Simulation summary

Task: estimate the DFT (PBEsol) result for HfSiO4 [P-421m].
Answer: volume 10.1 Å³ per atom
Experiment gives HfSiO4 (I41/amd) a volume of 10.73 Å³/atom (diffraction).

Task: estimate the DFT (PBEsol) result for argutite (germania).
Answer: volume 9.4 Å³ per atom
Measurements on it find a volume of 9.26 Å³/atom (diffraction).

Q: What does DFT (PBEsol) give for rhombohedral TlNaF₂ [R-3m]?
A: The volume is 16.2 Å³ per atom.

Task: estimate the DFT (PBEsol) result for monoclinic B₄N₃P [Cm].
Answer: volume 8.9 Å³ per atom

Task: estimate the DFT (PBE) result for orthorhombic ordered W₀.₅Mo₀.₅ [Cmmm].
Answer: volume 16.0 Å³ per atom

Task: estimate the DFT (PBEsol) result for Al3P2As [P3m1].
Answer: volume 21.3 Å³ per atom

Task: estimate the PET-OMat-S+D3(BJ) (machine-learned potential) result for rhombohedral In₂S₃ (indium(III) sulfide) [R-3m].
Answer: volume 22.1 Å³ per atom
When In2S3 (R-3c) is measured, the volume is 21.83 Å³/atom (diffraction).

Q: What does DFT (PBE) give for MnP-type PdGe [Pnma]?
A: The volume is 16.6 Å³ per atom.
Experiment gives PdGe (Pnma) a volume of 15.75 Å³/atom (diffraction).

Q: What does DFT (PBEsol) give for monoclinic Zn₃SiGe₂N₆ [C2/m]?
A: The volume is 9.2 Å³ per atom.

Q: What does DFT (PBEsol) give for cubic barium chloride [Fm-3m]?
A: The volume is 31.7 Å³ per atom.
As measured, it has a volume of 32.95 Å³/atom (diffraction).

Task: estimate the r2SCAN+D3(BJ) result for monoclinic In₂GaAsP₂ [Cc].
Answer: volume 24.3 Å³ per atom

Task: estimate the DFT (PBE) result for monoclinic ordered Ga₀.₆Al₀.₄P₀.₂As₀.₈ [Cm].
Answer: volume 23.1 Å³ per atom

Task: estimate the DFT-LDA result for tetragonal InGaTe₅ [I-4].
Answer: volume 31.0 Å³ per atom

Q: What does MACE-MPA-0 (machine-learned potential) give for monoclinic ordered Na₀.₅Li₀.₅NbN₂ [P2/m]?
A: The volume is 11.6 Å³ per atom.

Task: estimate the PET-MAD-S 1.6 (machine-learned potential) result for rhombohedral ordered In₀.₅Al₀.₅P₀.₅As₀.₅ [R3m].
Answer: volume 24.3 Å³ per atom

Q: What does DFT (PBE) give for monoclinic Pb₄SOSeTe [P2/m]?
A: The volume is 28.2 Å³ per atom.

Q: What does MACE-MPA-0 (machine-learned potential) give for orthorhombic PdNiGeSi [Pmn2₁]?
A: The volume is 14.3 Å³ per atom.

Task: estimate the DFT (PBE) result for trigonal Cs₃Bi₂Br₉ (cesium bismuth bromide) [P-3m1].
Answer: volume 42.1 Å³ per atom
Measurements on it find a volume of 38.79 Å³/atom (diffraction).

Q: What does r2SCAN meta-GGA give for 3C-silicon carbide?
A: The volume is 10.3 Å³ per atom.
Measurements on it find a volume of 10.35 Å³/atom (diffraction).

Task: estimate the DFT (PBEsol) result for monoclinic ordered Sc₀.₈In₀.₂N [C2/m].
Answer: volume 11.5 Å³ per atom

Task: estimate the PET-MAD-S 1.6 (machine-learned potential) result for rock-salt BaO [Fm-3m].
Answer: volume 21.3 Å³ per atom

Q: What does PET-OMAD-S (machine-learned potential) give for orthorhombic YSc₂AlN₄ [Pmmm]?
A: The volume is 11.3 Å³ per atom.

Q: What does PBE+D3(BJ) give for trigonal VSe₂ (vanadium diselenide) [P-3m1] (remark: not the ground state)?
A: The volume is 18.8 Å³ per atom.

Task: estimate the DFT (PBEsol) result for monoclinic PdPt₃Ge₂Si₂ [Pm].
Answer: volume 15.5 Å³ per atom

Q: What does PET-OMAD-S (machine-learned potential) give for AlSb (aluminum antimonide)?
A: The volume is 29.1 Å³ per atom.
Experimentally, it has a volume of 28.86 Å³/atom (diffraction).

Q: What does SevenNet-0+D3(BJ) (machine-learned potential) give for rhombohedral ordered In₀.₅Ga₀.₅S₀.₅Se₀.₅ [R3m]?
A: The volume is 25.7 Å³ per atom.

Q: What does PET-OMAD-S (machine-learned potential) give for 1T-palladium diselenide?
A: The volume is 19.0 Å³ per atom.
When PdSe2 (Pbca) is measured, the volume is 21.20 Å³/atom (diffraction).

Task: estimate the MACE-MPA-0 (machine-learned potential) result for trigonal HfTh₃Pd₁₂ [P-3m1].
Answer: volume 18.1 Å³ per atom

Task: estimate the PET-OMAD-S (machine-learned potential) result for tetragonal SnF₂ (stannous fluoride) [P4₁2₁2].
Answer: volume 17.5 Å³ per atom
When SnF2 (P212121) is measured, the volume is 18.11 Å³/atom (diffraction).

Q: What does MACE-MPA-0 (machine-learned potential) give for Ta3Nb [Fm-3m]?
A: The volume is 18.3 Å³ per atom.

Q: What does SevenNet-l3i5 (machine-learned potential) give for rhombohedral ZnZrO₃ (zinc zirconate) [R3c]?
A: The volume is 12.2 Å³ per atom.

Q: What does SevenNet-0+D3(BJ) (machine-learned potential) give for monoclinic Y₃In₃AlGaN₈ [Cm]?
A: The volume is 12.5 Å³ per atom.